First-principles data

Calculations on Zn2Al2O5 in P63/mmc (-3% biaxial strain in the (10-10) plane) with DFT (PBEsol) yield a lattice constant c of 21.64 Å, a mass density of 4.903 g/cc, a mean nearest-neighbour distance of 1.887 Å, a shortest bond length from Zn to its first coordination sphere of 1.919 Å, a longest Zn–neighbour distance in the first coordination sphere of 1.930 Å and a strain perpendicular to the (10-10) plane of 3.501 %.

With DFT (PBE), we obtain for rhombohedral MgAl in R-3m (remark: doubtful) a lattice constant c of 14.69 Å.

With DFT (PBEsol), we obtain for rhombohedral ordered InP0.5As0.5 in R3m (+3% [11-20] uniaxial strain) a lattice constant c of 41.24 Å, a mass density of 5.135 g/cc, a mean nearest-neighbour distance of 2.578 Å, a shortest bond length from In to its first coordination sphere of 2.550 Å, a longest In–neighbour distance in the first coordination sphere of 2.636 Å and an average Poisson strain of -0.860 %.

In the lab, unstrained LuOs3B2 (hexagonal CeCo3B2 type, P6/mmm) shows a = 5.457, c = 3.052 Å. Calculations on LuOs3B2 in P6/mmm (+0.8% biaxial strain in the (10-10) plane) with r2SCAN meta-GGA yield a lattice constant c of 3.035 Å, a mass density of 16.07 g/cc, a mean nearest-neighbour distance of 2.335 Å, a shortest bond length from B to its first coordination sphere of 2.194 Å, a longest B–neighbour distance in the first coordination sphere of 2.195 Å and a strain perpendicular to the (10-10) plane of -0.727 %.

Calculations on IrPtCoAl3 in P4mm (+1.6% uniaxial strain along [100]) with DFT (PBEsol) yield a lattice constant c of 9.399 Å, a mass density of 11.16 g/cc, a mean nearest-neighbour distance of 2.541 Å, a shortest bond length from Ir to its first coordination sphere of 2.586 Å, a longest Ir–neighbour distance in the first coordination sphere of 3.000 Å and an average Poisson strain of -0.632 %.

Calculations on TaSbO5 in Pm (at 12 GPa) with DFT-LDA (remark: doubtful) yield a lattice constant c of 6.228 Å, a mean nearest-neighbour distance of 1.886 Å and an average nearest-neighbor distance at the 6-coordinate Sb site of 1.915 Å.

Experiment gives unstrained MoTe2 (P63/mmc) a density of 7.7 g/cm³. Experiment gives unstrained MoTe2 (hexagonal, P63/mmc) a = 3.52, c = 13.97 Å. Calculations on 2H-molybdenum ditelluride in P6_3/mmc (+0.5% [11-20] uniaxial strain) with r2SCAN+rVV10 yield a lattice constant c of 14.19 Å, a mass density of 7.518 g/cc, a mean nearest-neighbour distance of 2.723 Å, a shortest bond length from Te to its first coordination sphere of 2.723 Å, a longest Te–neighbour distance in the first coordination sphere of 2.727 Å and an average Poisson strain of -0.114 %.

Calculations on rhombohedral Li2GeWO6 in R-3 (biaxially strained by +3.6% in the (10-10) plane) with DFT (PBE) yield a lattice constant c of 13.71 Å, a mass density of 5.891 g/cc, a mean nearest-neighbour distance of 1.944 Å, a shortest bond length from O to its first coordination sphere of 1.898 Å, a longest O–neighbour distance in the first coordination sphere of 2.064 Å and a strain perpendicular to the (10-10) plane of -1.955 %.

Calculations on monoclinic Cu2TlSe2O10 in C2/m (biaxially strained by +3% in the (001) plane) with DFT (PBEsol) (remark: doubtful) yield a lattice constant c of 8.705 Å and a strain perpendicular to the (001) plane of -3.376 %.

With DFT (PBEsol), we obtain for tetragonal ordered Sc0.75In0.25N in P4/mmm (+1% [100] uniaxial strain) a lattice constant c of 9.062 Å, a mass density of 5.455 g/cc, a mean nearest-neighbour distance of 2.224 Å, a shortest bond length from N to its first coordination sphere of 2.189 Å, a longest N–neighbour distance in the first coordination sphere of 2.342 Å and an average Poisson strain of -0.208 %.

Calculations on rhombohedral Ti3V2CN4 in R-3m (+2.4% [11-20] uniaxial strain) with DFT-LDA yield a lattice constant c of 35.53 Å, a mass density of 5.816 g/cc, a mean nearest-neighbour distance of 2.056 Å, a shortest bond length from C to its first coordination sphere of 2.027 Å, a longest C–neighbour distance in the first coordination sphere of 2.043 Å and an average Poisson strain of -0.549 %.

Calculations on AuF in I4/mmm with r2SCAN+D3(BJ) (remark: doubtful) yield a lattice constant c of 10.65 Å.

With DFT (PBE), we obtain for In2Ag4Cl5Br in P3m1 (+2% biaxial strain in the (10-10) plane) a lattice constant c of 24.01 Å, a mass density of 3.870 g/cc, a mean nearest-neighbour distance of 2.721 Å, a shortest bond length from Ag to its first coordination sphere of 2.600 Å, a longest Ag–neighbour distance in the first coordination sphere of 2.733 Å and a strain perpendicular to the (10-10) plane of -2.728 %.

With DFT (PBE), we obtain for hexagonal ordered CdS0.5Se0.5 in P6_3mc (remark: doubtful) a lattice constant c of 14.01 Å.

Experiment gives LiPd (P-6m2) a = 2.751, c = 4.227 Å (diffraction). Calculations on hexagonal LiPd in P-6m2 with DFT (PBEsol) (remark: doubtful) yield a lattice constant c of 4.143 Å.

In the lab, unstrained KLaTe2 (R-3m) shows a = 4.66, c = 24.41 Å. Calculations on rhombohedral KLaTe2 in R-3m (+2% [1-100] uniaxial strain) with DFT (PBE) yield a lattice constant c of 24.50 Å, a mass density of 4.492 g/cc, a mean nearest-neighbour distance of 3.339 Å, a shortest bond length from K to its first coordination sphere of 3.596 Å, a longest K–neighbour distance in the first coordination sphere of 3.614 Å and an average Poisson strain of -0.560 %.

Measurements on unstrained NbAs (tetragonal NbAs-type, I41md) find a = 3.452, c = 11.673 Å (300 K, powder XRD). Measurements on unstrained NbAs (tetragonal, I41md) find a density of 7.93 g/cm³. With DFT (PBEsol), we obtain for tetragonal niobium arsenide in I4_1md (+1.5% [100] uniaxial strain) a lattice constant c of 11.53 Å, a mass density of 8.090 g/cc, a mean nearest-neighbour distance of 2.606 Å, a shortest bond length from Nb to its first coordination sphere of 2.600 Å, a longest Nb–neighbour distance in the first coordination sphere of 2.617 Å and an average Poisson strain of -0.517 %.

Calculations on rhombohedral Cu3TaSe3S in R3m (biaxially strained by +1.5% in the (11-20) plane) with DFT (PBEsol) yield a lattice constant c of 9.948 Å, a mass density of 6.066 g/cc, a mean nearest-neighbour distance of 2.357 Å, a shortest bond length from S to its first coordination sphere of 2.303 Å and a longest S–neighbour distance in the first coordination sphere of 2.315 Å.

Calculations on trigonal Co2AlPb2 in P-3m1 with DFT-LDA (remark: doubtful) yield a lattice constant c of 6.564 Å.

Calculations on rhombohedral TaNbCN in R3m (biaxially strained by +2% in the (10-10) plane) with DFT (PBEsol) yield a lattice constant c of 15.68 Å, a mass density of 11.19 g/cc, a mean nearest-neighbour distance of 2.179 Å, a shortest bond length from Nb to its first coordination sphere of 2.167 Å, a longest Nb–neighbour distance in the first coordination sphere of 2.340 Å and a strain perpendicular to the (10-10) plane of -1.318 %.

Calculations on Ge3Sn in P-4m2 (-1% biaxial strain in the (100) plane) with DFT (PBE) yield a lattice constant c of 5.943 Å, a mass density of 5.273 g/cc, a mean nearest-neighbour distance of 2.551 Å, a shortest bond length from Ge to its first coordination sphere of 2.517 Å, a longest Ge–neighbour distance in the first coordination sphere of 2.647 Å and a strain perpendicular to the (100) plane of 0.619 %.

In experiments on unstrained ZnF2 (tetragonal, P42/mnm), a = 4.73, c = 3.146 Å and the density is 4.84 g/cm³. Calculations on rutile zinc difluoride (-0.8% [100] uniaxial strain) with DFT (PBEsol) yield a lattice constant c of 3.143 Å, a mass density of 4.915 g/cc, a mean nearest-neighbour distance of 2.025 Å, a shortest bond length from F to its first coordination sphere of 2.025 Å, a longest F–neighbour distance in the first coordination sphere of 2.045 Å and an average Poisson strain of 0.332 %.

With r2SCAN meta-GGA, we obtain for orthorhombic TaCuBr2F in Pmmm (remark: doubtful) a lattice constant c of 8.755 Å.

In experiments on unstrained BaTiSi3O9 (benitoite, P-6c2), a = 6.6, c = 9.71 Å and the density is 3.68 g/cm³. Calculations on benitoite-type BaTiSi3O9 (biaxially strained by -0.5% in the (10-10) plane) with r2SCAN meta-GGA yield a lattice constant c of 9.759 Å, a mass density of 3.672 g/cc, a mean nearest-neighbour distance of 1.720 Å, a shortest bond length from Ba to its first coordination sphere of 2.755 Å, a longest Ba–neighbour distance in the first coordination sphere of 2.768 Å and a strain perpendicular to the (10-10) plane of 0.384 %.